Calculated properties

| crystal | space group | case | theory | remark | result | observed |
|---|---|---|---|---|---|---|
| Heusler NbCo₂Al | - | -0.5% uniaxial strain parallel to [001] | vdW-DF-cx | - | net magnetic moment μ 0.5 Bohr magnetons per atom | unstrained NbCo2Al (Fm-3m): saturation moment per atom 0.338 μB (at 4.2 or 5 K) |
| MgZn₅Se₂Te₄ | P3m1 | (0001)-plane biaxial strain: +1.2% | DFT-HSE06 | - | calculated energy band gap 1.7 eV | - |
| CoRu7 | Fm-3m | - | DFT-r2SCAN | - | atomic volume 13 Å³/atom | - |
| Al₃VC₂P₂ | P3̄m1 | - | DFT-HSE06 | - | density of electronic states g(E) within roughly 0.4 eV on either side of the Fermi level 0.268 states/eV per atom | - |
| FeN3O3Br | P63mc | at 1 GPa | vdW-DF-C09 | doubtful | hole eff. mass (directional harmonic avg.) 3.958 mₑ | - |
| Mg₂SnGeO₆ | C2/m | - | DFT-HSE06 | - | lattice parameter along the a axis 9.563 Å; unit-cell parameter b 2.903 Å; lattice parameter c 7.197 Å; mass per unit volume 5.599 g/cc; mean NN distance 1.974 Å; conventional-cell β 94.32 deg | - |
| Eu₃GaP₃ | Cmce | - | PBE+U | - | atomic volume 26 Å³/atom | volume 25.75 Å³/atom (diffraction) |
| Rh₅Cu₃ | Cmmm | constrained to the Pt₅Cu₃ lattice | r²SCAN+rVV10 | - | density of electronic states g(E) within roughly 0.2 eV on either side of the Fermi level 1.431 states/eV per atom | - |
| Cd₂Ge₃O₈ | C2/m | - | DFT-HSE06 | - | E_form -1.6 eV/atom | - |
| Sr₄PbSeI₂ | P2/m | constrained to the Ba₄PbSeI₂ lattice | DFT-r2SCAN | - | mean NN distance 3.406 Å; average distance from the Sr site to its 6 nearest neighbors 3.562 Å | - |
| HfFeAl5 | P4/mmm | - | MACE-MPA-0 (machine-learned potential) | - | minimum optical phonon frequency ω_min at the Γ point (imaginary modes negative) 154.5 cm⁻¹ | - |
| titanium | Fd3̄m | - | AM05 | - | atomic volume 18 Å³/atom | Ti (P63/mmc): volume 17.66 Å³/atom (diffraction) |
| ZnIn2GeAs4 | I-42m | - | DFT-r2SCAN | - | isotropic Poisson ratio (VRH) 0.269; polycrystalline longitudinal sound velocity 4.485 km/s; vt (polycrystal) 2.522 km/s; elastic-constant Debye temperature TD 284.4 K | - |
| Pt₂Ag | I4/mmm | - | DFT-PBEsol | - | elastic-constant Debye temperature TD 247.7 K | - |
| Cr₃Ir₄ | I4/mmm | - | PET-OMat-S (machine-learned potential) | - | minimum optical phonon frequency ω_min at the Γ point (imaginary modes negative) 37.28 cm⁻¹ | - |
| Ga₂AlP₃ | Cm | ordered Cm structure with 39% unlike-atom pairs | GFN1-xTB (tight binding) | - | E_rel (reference: Cm ordering, 44% unlike pairs) 4.164 meV atom⁻¹ | - |
| Sr₂Mn₄Si₃Ge | Amm2 | - | DFT-r2SCAN | doubtful: the cells may be in different spin or electronic states, so their differences needn't come from the stated change | density of electronic states g(E) within roughly 0.2 eV on either side of the Fermi level 0.353 states/eV per atom; spin polarization near EF 13.41 %; largest local magnetic moment (spin contribution) 3.944 μB | - |
| HfCuIr₂Co₂Al₂ | P4̄m2 | (001)-plane biaxial strain: -1.5% | PET-OMAD-S (machine-learned potential) | - | atomic volume 13 Å³/atom | - |
| HfNi₂Si₂ | I4/mmm | -0.5% uniaxial strain parallel to [110] | DFT-r2SCAN | - | lattice parameter along the a axis 3.714 Å; lattice parameter c 9.630 Å; mass per unit volume 8.803 g/cc; mean NN distance 2.367 Å; smallest first-neighbour distance of silicon 2.244 Å; maximum first-shell bond length around silicon 2.295 Å | - |
| NiSeBr | C2/m | on the lattice of PdSeBr | TPSSh | - | calculated minimum direct energy gap 1.647 eV | - |
| HfTiSnS₆ | R3 | - | optB86b-vdW | - | calculated energy band gap 0.5 eV | - |
| Mg7Sn | P-6m2 | - | DFT-r2SCAN | - | mass per unit volume 2.675 g/cc; mean NN distance 3.136 Å; lattice parameter along the a axis 6.300 Å; lattice parameter c 5.216 Å; average distance from the Sn site to its 12 nearest neighbors 3.169 Å | - |
| Na₂SiMoN₄ | I4̄ | - | DFT-HSE06 | - | calculated energy band gap 3.5 eV | - |
| SnZnSe₂ | - | two-dimensional (2D) nanosheet, +2.4% in-plane biaxial strain | DFT-r2SCAN | - | energy difference ΔE with respect to the unstrained lattice 9.670 meV atom⁻¹; average in-plane stress (tensile positive) 1.867 N/m | - |
| Cu₃Ta₁₃ | Amm2 | - | DFT-HSE06 | - | density of electronic states g(E) within roughly 0.4 eV on either side of the Fermi level 0.705 states/eV per atom | - |
| Rh₅Co | P3̄m1 | (0001)-plane biaxial strain: -0.5% | DFT-r2SCAN | doubtful | element-resolved orbital moment for the most magnetic element 0.102 μB; energy difference ΔE with respect to the unstrained lattice 1.217 meV atom⁻¹; mean biaxial stress (tension positive) -2.942 GPa | - |
| In₅AlN₄P₂ | R3 | - | DFT-PBEsol | - | density of electronic states g(E) within roughly 0.4 eV on either side of the Fermi level 0.107 states/eV per atom | - |
| C₂₆H₁₀F₄S₄ | P2₁/c | - | r²SCAN+D3(BJ) | - | unit-cell parameter b 12.39 Å; lattice parameter c 21.24 Å; mass per unit volume 1.768 g/cc; mean NN distance 1.271 Å; conventional-cell β 98.39 deg; smallest first-neighbour distance of sulfur 1.705 Å | - |
| MoAlF6 | Fm-3m | - | SCAN | - | net magnetic moment μ 0.4 Bohr magnetons per atom | - |
| SiH₈ | I4̄m2 | pressurized to 0.5 GPa | r²SCAN+D3(BJ) | - | hole eff. mass (directional harmonic avg.) 2.497 mₑ | - |
| SnPt₂S₃Se₃ | P3m1 | (0001)-plane biaxial strain: -2.4% | rVV10 | doubtful: two programs disagree under rVV10 | hole eff. mass (directional harmonic avg.) 2.125 mₑ | - |
| Rh₂Co | Cm | parallel spins | DFT-PBEsol | - | calculated energy band gap 0.0 eV | - |